Simulation summary

DFT-HSE06 predicts that RbTe$_{4}$Y in P4/nbm has a theoretical energy band gap of 0.7 eV.
DFT-HSE06 gives Cs2NiAs2 in Cmcm a theoretical energy band gap of 1.6 eV.
DFT-HSE06 predicts that MgO$_{3}$V in Cmcm has a theoretical energy band gap of 4.2 eV.
DFT-HSE06 gives cubic Br$_{3}$CsSn in Pm-3m a theoretical energy band gap of 0.9 eV.
DFT-HSE06 gives BrLaO in P4/nmm a theoretical energy band gap of 5.3 eV. Experimentally, BrLaO (P4/nmm) has a band gap of 5.35 eV (powder, diffuse reflectance).
DFT-HSE06 predicts that orthorhombic Cl$_{3}$KMg has a theoretical energy band gap of 6.3 eV.
HSEsol gives AgSbSe$_{4}$Sn$_{2}$ in C2/m a theoretical energy band gap of 0.0 eV.
PBE0 predicts that CFKO$_{2}$ in Cm has a theoretical energy band gap of 7.8 eV.
r²SCAN+U predicts that Al$_{2}$NiO$_{4}$ in R3m has a theoretical energy band gap of 3.1 eV. Experiment gives Al2NiO4 (spinel, Fd-3m) an optical gap of 3.34 eV (ceramic, 298 K, direct-transition plot, UV-Vis absorption).
DFT-HSE06 gives CGeLi$_{6}$N$_{2}$ in Imm2 a theoretical energy band gap of 2.5 eV.
r²SCANh predicts that O$_{7}$PbS$_{2}$ in C2/c has a theoretical energy band gap of 6.0 eV.
DFT-r2SCAN gives Al$_{3}$Rh$_{2}$ in P-3m1 a theoretical energy band gap of 0.0 eV.
DFT-r2SCAN predicts that NiO$_{6}$PbSr$_{3}$ in R-3c has a theoretical energy band gap of 0.8 eV.
DFT-HSE06 gives ordered Zr$_{0.75}$Ti$_{0.25}$O$_{2}$ in I-42m a theoretical energy band gap of 5.1 eV.
DFT-r2SCAN gives H$_{5}$Na$_{3}$Ni in P4/nmm a theoretical energy band gap of 0.6 eV.
DD-r²SCANH with spin-orbit coupling predicts that Ba$_{2}$O$_{6}$SrU in R-3 has a theoretical energy band gap of 4.9 eV.